DFT results

formula  space group  case  theory  remark  result  observed
Ca2Au2Cu  Immm  (100) surface, 4.2 Å film  TM  doubtful: it includes the strain energy of another functional's geometry  surface energy γ 1.08 J m-2  -
PbS  P2_1/m  -  HSE06 hybrid DFT  -  calculated E_g^dir 1.086 eV  PbS (rocksalt, Fm-3m): smallest direct gap = 0.41 eV (300 K)
Hf2ZrIrAu2Al3  Amm2  neutral V_Zr defect, 36-atom cell, from the pure elements  HSE06 hybrid DFT  doubtful: it includes the strain energy of another functional's geometry  energy of formation 3.99 eV  -
Ba2FeWO6  Fm-3m  -  r2SCAN+rVV10  -  highest spin moment of any atom 3.760 μ_B  Ba2FeWO6 (I4/m): ordered moment = 3.49 μB (for Fe, 10 K, neutron powder diffraction)
Rb2GeF6  P-3m1  -  r2SCAN+D3(BJ)  -  volume 15.3 Å3/atom  volume = 15.61 Å³/atom (diffraction)
La2Pd6Sn(10-11) surface  P-3m1  7.7 Å film  r2SCAN+D3(BJ)-ATM  -  surface energy γ 1.30 J m-2  -
ordered Ga0.2Al0.8As0.4Sb0.6  I-4m2  Cd_Ga defect, 1 in 5  HSE06 hybrid DFT  -  calculated largest energy gap near the Fermi level 1.718 eV; calculated E_gap (HOMO-LUMO) 0.000 eV  -
Cu2SnS2Se  Cmc21  -  HSE06 hybrid DFT  -  calculated VBM–CBM gap 0.65 eV  -
SrB2PbO6  R-3  neutral V_Sr defect, 40-atom cell  vdW-DF-cx  -  M_tot per cell 2 μ_B; highest spin moment of any atom 0.138 μ_B  -
La4PdAg3  Pmm2  neutral La vacancy (next to 6 Ag and 1 Pd), 32-atom cell, from the pure elements  DFT (PBEsol)  -  energy of formation 2.18 eV  -
Pd7InSb2  I4/mmm  -  PET-MAD-S 1.6 (machine-learned potential)  -  enthalpy of formation -0.47 eV per atom  -
MgAu2AgAl2(10-10) surface  P-3m1  11.6 Å film  r2SCAN meta-GGA  -  mean distance to the closest neighbouring atom 2.639 angstrom; slab thickness between the outermost nuclei 10.21 angstrom; minimum atomic pair distance r_min 2.525 angstrom  -